DFT (PBE) run on antifluorite dimagnesium silicide finished: volume = 21.5 Å³ per atom [observed: volume 21.22 Å³/atom (diffraction)]
MS2 run on cubic lutetium dihydride finished: volume = 10.3 Å³ per atom [observed: volume 10.62 Å³/atom (diffraction)]
DFT (PBEsol) run on InAlP2 (P-4m2) finished: volume = 22.8 Å³ per atom
PET-OMAD-S (machine-learned potential) run on ZnAlInSe4 (I-4) finished: volume = 24.8 Å³ per atom
DFT (PBE) run on A15 Ta3Au (Pm-3n) finished: volume = 18.0 Å³ per atom [observed: volume 17.78 Å³/atom (diffraction)]
PET-OMat-S (machine-learned potential) run on C15 CaPd2 (Fd-3m) finished: volume = 19.3 Å³ per atom
r2SCAN meta-GGA run on HfRuPdSi2 (I-4m2) finished: volume = 15.3 Å³ per atom
PET-OMat-S (machine-learned potential) run on Zr2TiC3 (P-3m1) finished: volume = 12.1 Å³ per atom
DFT (PBEsol) run on khatyrkite (Al2Cu), at 1.5 GPa finished: volume = 14.3 Å³ per atom [observed: Al2Cu (I4/mcm) at ambient pressure: volume 14.96 Å³/atom (diffraction)]
r2SCAN meta-GGA run on TlBiTe2 (thallium bismuth ditelluride) (R-3m) finished: volume = 35.6 Å³ per atom
PET-OMAD-S (machine-learned potential) run on In3GaAs4 (P-4m2) finished: volume = 26.8 Å³ per atom
r2SCAN meta-GGA run on zincblende zinc(II) sulfide (F-43m), +1.6% biaxial strain in the (001) plane finished: volume = 19.8 Å³ per atom [observed: unstrained ZnS (F-43m): volume 20.51 Å³/atom (diffraction)]